r2SCAN run on AlBO₃ [C2/m, #12] finished: shear modulus μ = 188 GPa, modulus of elasticity in tension = 453 GPa
r2SCAN run on Ba₂SrCa₂Ge₂N₆ [C2/c, #15], (111̄) facet finished: surface energy γ = 0.81 J/m²
Boltzmann equation in the hybrid HSE06 run on rutile GeO₂ [P4₂/mnm, #136], temperature: 300 finished: average lattice thermal conductivity at 300 K from the Boltzmann transport equation (HSE06) = 46.47 W/(m·K), lowest principal lattice thermal conductivity (LTC) at 300 K from an HSE06 phonon BTE calculation = 38.28 W/(m·K), highest-to-lowest directional ratio of lattice thermal conductivity κl at 300 K obtained by solving the BTE with HSE06 = 1.64, mean frequency-normalised phonon linewidth at 300 K from HSE06 Boltzmann transport = 0.89 %, relative coherence contribution to the lattice thermal conductivity at 300 K (BTE, HSE06) = 0.55 % [measured: GeO2 (P42/mnm): thermal conductivity = 52.9 W/(m K) (film, 1100 nm, along c, 300 K, time-domain thermoreflectance)]
r2SCAN+rVV10 run on Hf₃Se₄ [P6₃/mmc, #194] finished: intermediate-to-maximum principal plasma frequency ratio = 1, flat-surface absorptance averaged over the solar spectrum = 59 %, luminous transmittance in daylight (10 nm film) = 45 %, localised surface plasmon Q factor (−ε1/ε2) for 633 nm light = 0.00, R(633 nm) = 30 %, reflectance contrast between polarisations at 633 nm = 1 points
r2SCAN run on Li2Ba3Fe4As6 [Fmmm] finished: highest magnetic moment on any atom = 3.04 μ_B, saturation magnetisation μ_0M_s = 0.00 T, absolute DOS spin polarization at EF = 0.00 %, lowest energy among non-FM spin configurations, referenced to FM = -342.3 meV per magnetic atom
r2SCAN+rVV10 run on Pb3Bi2Te6 [R-3m] finished: theoretical density = 7.89 g/cc, formation energy with respect to competing phases = 4 meV per atom, crystal binding energy relative to isolated atoms = 3.06 eV atom⁻¹
Boltzmann equation in the hybrid HSE06 run on ZnGa₂GeN₄ [I4̄2m, #121], temperature: 300, grain: 20 finished: average lattice thermal conductivity at 300 K from the Boltzmann transport equation (HSE06) = 90.04 W/(m·K), lowest principal lattice thermal conductivity (LTC) at 300 K from an HSE06 phonon BTE calculation = 88.69 W/(m·K), highest-to-lowest directional ratio of lattice thermal conductivity κl at 300 K obtained by solving the BTE with HSE06 = 1.05, mean frequency-normalised phonon linewidth at 300 K from HSE06 Boltzmann transport = 0.39 %, relative coherence contribution to the lattice thermal conductivity at 300 K (BTE, HSE06) = 0.20 %, orientation-averaged phonon thermal conductivity at 300 K for a crystallite size of 20 nm, calculated with the HSE06 hybrid functional = 11.5 W/(m·K)
r2SCAN+rVV10 run on Rb₂CuPd₂S₄ [Fmmm, #69] finished: highest magnetic moment on any atom = 0.34 μ_B, saturation magnetisation μ_0M_s = 0.00 T, lowest energy among non-FM spin configurations, referenced to FM = -29 meV per magnetic atom